Computed values

Task: estimate the SevenNet-l3i5 (machine-learned potential) result for potassium cadmium trichloride (Pm-3m, cubic).
Answer: formation energy -1.46 eV per atom
Experiment gives KCdCl3 (Pnma) a formation enthalpy of -844.7 kJ/mol (298 K, quoted from Glushko's handbook).

Task: estimate the vdW-DF2 result for Au4PbSiP4 (Amm2).
Answer: formation energy 0.09 eV per atom

Task: estimate the r2SCAN result for HfN3TiV (P3m1, trigonal).
Answer: formation energy -1.69 eV per atom

Q: What does MACE-MPA-0 (machine-learned potential) give for Co5IrW2 (Amm2, orthorhombic)?
A: The formation energy is -0.12 eV per atom.

Q: What does PBEsol give for O10PTaV2 (P4, tetragonal)?
A: The formation energy is -2.30 eV per atom.

Q: What does LDA give for O6Si2Ti (C222, orthorhombic) (remark: doubtful: it includes the strain energy of another functional's geometry)?
A: The formation energy is -3.07 eV per atom.

Q: What does PBE give for GeSiSn (Cm, monoclinic)?
A: The formation energy is 0.08 eV per atom.

Task: estimate the PBE+D3(BJ) result for BiCuO3 (R-3c, rhombohedral) (remark: doubtful: it includes the strain energy of another functional's geometry).
Answer: formation energy -0.73 eV per atom

Q: What does PBE give for LiLaPbP2 (Pmmm)?
A: The formation energy is -0.73 eV per atom.

Q: What does PBE give for InGaAl2Sb4 (P-4m2)?
A: The formation energy is -0.14 eV per atom.

Task: estimate the PBEsol result for CoCuTi2 (Pm, monoclinic).
Answer: formation energy -0.23 eV per atom

Q: What does PET-OMat-S (machine-learned potential) give for CHf3N5W3 (P3m1, trigonal)?
A: The formation energy is -0.80 eV per atom.

Q: What does MACE-MPA-0 (machine-learned potential) give for yttrium orthoaluminate (Pnma, orthorhombic)?
A: The formation energy is -3.46 eV per atom.
Experimentally, it has a formation enthalpy of -1813.4 kJ/mol (perovskite, 298 K).

Q: What does LDA give for Ge5Sn3 (Pmm2)?
A: The formation energy is 0.05 eV per atom.

Task: estimate the PBEsol result for C2Ge2PbSi3 (P3m1, trigonal).
Answer: formation energy 0.19 eV per atom

Task: estimate the PBE result for LiTe2Y (R3m, rhombohedral).
Answer: formation energy -1.05 eV per atom